Computed values

compound; symmetry; system; method; remark; result; measured
tetragonal ScWMo2; P4/nmm; -; DFT (r2SCAN); -; "mean linear thermal expansion coefficient at 300 K within the full quasi-harmonic approximation (r2SCAN) 5.8 ×10⁻⁶ K⁻¹; fraction of the positive contribution to thermal expansion canceled by modes with negative Grüneisen parameters at 300 K (r2SCAN) 0.00 %; min. directional CLTE (r2SCAN, 300 K) 5.2 ×10⁻⁶ K⁻¹; maximum coefficient of linear thermal expansion in any direction at 300 K (r2SCAN) 6.6 ×10⁻⁶ K⁻¹"; -
tetragonal Na14Hg; P42/mnm; -; DFT (r2SCAN); -; bulk modulus 8 GPa; -
Na4Cu2SbP; Amm2; -; an optimally tuned hybrid (PBE-based, with a spin-orbit correction); -; calculated energy difference ΔEg between the smallest direct and fundamental band gaps using the optimally tuned (OT) hybrid 0.14 eV; -
BaGdCo3B3F; P4/nmm; -; DFT (r2SCAN); the magnetic order is undecided; "largest atom-resolved magnetic moment 7.05 Bohr magnetons; saturation magnetisation μ_0M_s 0.68 T; abs((N_↑ − N_↓)/(N_↑ + N_↓)) at EF 0.00 %; E(lowest non-FM order) − E(FM) 1 meV per magnetic atom"; -
monoclinic Nd2MgGeO6; P21/c; -; DFT (r2SCAN); -; V/N 11.5 A^3/atom; -
tetragonal NdZnAsO; P4/nmm; -; hybrid DFT (HSE06); 4f levels left out; calculated energy gap 1.64 eV; optical gap = 1.9 eV (roughly, at an unstated temperature, by optical measurement)
rhombohedral Lu12V8C19; R-3m; -; DFT (r2SCAN); -; bulk modulus 179 GPa; -
Li2TaGa; F-43m; -; DFT (r2SCAN); -; bulk modulus 79 GPa; -
monoclinic ordered Ta1.25Nb0.75O5; C2/m; -; DFT (r2SCAN); -; "ρ 6.32 g/cm3; decomposition energy ΔEd (compound minus competing phases) 17 meV per atom; cohesive energy 7.14 eV/atom"; -
triclinic K5Pb3CuI12; P1; -; HSEsol; -; ΔHf -1.08 eV/atom; -
trigonal Y2BiO2; P-3m1; -; DFT (r2SCAN); -; bulk modulus 99 GPa; -
orthorhombic Ni2Ir3Zn3; Cmmm; -; DFT (r2SCAN); the magnetic order is undecided; "largest atom-resolved magnetic moment 0.30 Bohr magnetons; saturation magnetisation μ_0M_s 0.09 T; abs((N_↑ − N_↓)/(N_↑ + N_↓)) at EF 15 %; E(lowest non-FM order) − E(FM) 2 meV per magnetic atom"; -
rhombohedral Na3SrNb4O12; R-3c; (10-14) slab; DFT (r2SCAN); -; surface energy γ 1.14 J/m^2; -
cubic Cr2TiO8; P213; -; r²SCAN+rVV10; -; V/N 14.2 A^3/atom; -
tetragonal HfPd5Bi2; I4/mmm; -; DFT (r2SCAN); -; ΔHf -0.56 eV/atom; -
tetragonal Zn2AlPN4; I-4; (102) slab; DFT (r2SCAN); -; surface energy γ 2.30 J/m^2; -
TaNb8Te; P21/c; -; DFT (r2SCAN); -; "ρ 8.64 g/cm3; decomposition energy ΔEd (compound minus competing phases) 52 meV per atom; cohesive energy 6.22 eV/atom; D(EF) 1.11 per eV per atom"; -
rhombohedral Sc2Mg2Zr2Nb4NiAl9; R-3m; -; DFT (r2SCAN); -; bulk modulus 117 GPa; -
orthorhombic BeGaAl2GeN5; Cmc21; substitutional B impurity at the Ge site; r²SCAN, against HSE06's band edges; -; "B acceptor binding energy measured from the VBM 0.53 eV; trap depth of the deepest defect level, relative to the nearest band edge 0.53 eV"; -
Co2FeAl; Fm-3m; (111) surface; DFT (r2SCAN); -; surface energy γ 2.98 J/m^2; -
orthorhombic Ni5SnO8; Cmmm; -; r²SCAN+U; -; "largest atom-resolved magnetic moment 1.67 Bohr magnetons; saturation magnetisation μ_0M_s 0.00 T; E(lowest non-FM order) − E(FM) -95 meV per magnetic atom"; -
rhombohedral Ag3CrGe12Te16; R3m; -; DFT (r2SCAN); the magnetic order is undecided; "largest atom-resolved magnetic moment 3.27 Bohr magnetons; saturation magnetisation μ_0M_s 0.00 T; abs((N_↑ − N_↓)/(N_↑ + N_↓)) at EF 0.00 %; E(lowest non-FM order) − E(FM) -1 meV per magnetic atom"; -
tetragonal K2Li3Ba2Al3As6; P-4m2; -; r²SCAN+rVV10; -; "mean surface energy of the equilibrium morphology 0.42 J/m^2; proportion of the equilibrium particle surface occupied by the dominant facet type 64 %; particle flatness (Wulff model) 3.81; elongation of the equilibrium crystal shape 1"; -
YPdPt2; P4/mmm; (101) surface; DFT-LDA; -; surface energy γ 2.14 J/m^2; -